First-principles data

TaNbC2 (space group P-3m1)
functional: DFT-PBEsol
ΔEf: -0.27 eV per atom

HfSnS3Se (space group P3m1), +1.2% uniaxial deformation along [1-100]
functional: DFT-PBEsol
remark: doubtful
conduction-band effective mass: 0.44 m_0

chalcopyrite MgSiP2, +3% isotropic strain within the (001) plane
functional: PET-OMAD-S (machine-learned potential)
cell volume per atom: 20.8 Å3/atom
measured: unstrained MgSiP2 (I-42d): volume = 20.65 Å³/atom (diffraction)

Na7Ni5AgO10 (space group Cm)
functional: DFT-r2SCAN
net magnetic moment μ: 0.17 Bohr magnetons per atom

Ba2ZrTiO6 (space group Amm2), +1% isotropic strain within the (001) plane
functional: PET-OMAD-S (machine-learned potential)
energy difference ΔE with respect to the unstrained lattice: 2.493 meV per atom
average in-plane stress (tensile positive): 2.840 GPa

In3TeSeS (space group Cm), -1% isotropic strain within the (100) plane
functional: DFT-HSE06
remark: doubtful: the step to a band edge, which was taken from another method's bands, may not hold here
theoretical energy band gap: 0.95 eV

zinc-blende AlP (space group F-43m)
functional: DFT (LDA)
lattice parameter a: 5.443 Å
D_calc: 2.388 g/cc
average nearest-neighbor distance: 2.357 Å
minimum first-shell coordination distance d_min of Al: 2.357 Å
longest Al bond length in the first coordination shell: 2.357 Å
measured: a = 5.45 Å (300 K), density = 2.4 g/cm³ (cubic, 300 K)

TiMo2WTe8 (space group Pmm2)
functional: DFT (LDA)
density of states N(E) averaged over approximately EF ± 0.4 eV: 0.423 states/eV per atom

CuIn (space group P4/mmm), Cmmm symmetry prior to relaxation
functional: PBE+D2
theoretical energy band gap: 0.00 eV

AuCu3O2 (space group R-3m), at 2.5 GPa
functional: BLYP
conduction-band effective mass: 0.90 m_0

PtNi2 (space group Immm)
functional: DFT-PBE
net magnetic moment μ: 0.58 Bohr magnetons per atom

Mg3SnO4, free-standing 2D crystal
functional: DFT-PBE
remark: doubtful
ionization potential: 5.13 eV

NaCuS (space group P4/nmm)
functional: DFT-PBEsol
D_calc: 4.024 g/cc
average nearest-neighbor distance: 2.552 Å
lattice parameter a: 3.856 Å
unit cell dimension c: 6.584 Å
average S-site bond length (4 nearest neighbors): 2.400 Å

Zn2STe (space group P3m1)
functional: PET-OMAD-S (machine-learned potential)
GH: 26.29 GPa
Young's modulus (Voigt–Reuss–Hill average): 68.67 GPa
single-crystal elastic constant C11: 98.92 GPa
single-crystal elastic constant C12: 43.84 GPa
single-crystal elastic constant C13: 31.81 GPa
single-crystal elastic constant C33: 118.7 GPa

Mg2Zn3O5 (space group R3m), -3% uniaxial deformation along [0001]
functional: mBJ
conduction-band effective mass: 0.38 m_0

wurtzite GaN (space group P63mc)
functional: DFT-r2SCAN
GH: 114.3 GPa
Young's modulus (Voigt–Reuss–Hill average): 287.4 GPa
single-crystal elastic constant C11: 363.1 GPa
single-crystal elastic constant C12: 132.8 GPa
single-crystal elastic constant C13: 95.05 GPa
measured: shear modulus = 118 GPa, Young's modulus = 287 GPa (wurtzite), C11 = 390 GPa (wurtzite), C12 = 145 GPa (single crystal, 300 K), C13 = 106 GPa (wurtzite)

inverse perovskite LiBaF3
functional: SevenNet-0+D3(BJ) (machine-learned potential)
cell volume per atom: 13.0 Å3/atom

wurtzite CdS (space group P63mc), +2.25% shear strain between [11-20] and [0001]
functional: Stillinger-Weber (force field)
min. optical phonon freq. at Γ (imag. as negative): 96.30 1/cm

C (space group Fd-3m)
functional: GW (G0W0 from PBE)
theoretical lowest direct bandgap: 7.378 eV
measured: smallest direct gap = 7.4 eV (diamond, single crystal, 300 K, type IIa, optical)

KSe3Cl (space group R3m)
functional: DFT-PBEsol
remark: doubtful
mean clamped-ion dielectric constant: 5.472
zero-frequency electronic refractive index (directional average): 2.339

Pb2TiSiO6 (space group P4/mmm), at 5 GPa
functional: DFT-PBE
ΔV/V0: -2.530 %

Li2YBiS4 (space group C2/m)
functional: DFT-PBEsol
reciprocal of the direction-averaged inverse hole effective mass: 0.910 m_0

Fe3Co2Pt (space group Cmmm)
functional: DFT-r2SCAN
remark: doubtful: it includes the strain energy of another functional's geometry
ΔEf: -0.18 eV per atom

Rb2PbSnCl6 (space group P4/mmm)
functional: DFT-PBE
ΔEf: -1.46 eV per atom